Calculations on the neutral C self-interstitial in Sc$_8$C$_3$O (R$\bar{3}$m) (vs. pure elements, 48 atoms/cell) with DFT-HSE06 (remark: doubtful: it includes the strain energy of another functional's geometry) yield a ΔE$_f$ of -1.9 eV.
With DFT (LDA), we obtain for α-Zr$_2$N$_2$S (11$\bar{2}$0) (d$_{slab}$ = 7.2 Å) a CBM depth below vacuum of 3.7 eV.
With HISS, we obtain for GdNbO4 (C2/c) a calculated band gap E$_g$ of 5.9 eV. As measured, it has a band gap of 4.93 eV (monoclinic fergusonite, powder, UV-vis diffuse reflectance).
Calculations on ordered Hg$_{0.8}$Zn$_{0.2}$S (I$\bar{4}$m2) with HSE12 yield a calculated band gap E$_g$ of 1.1 eV.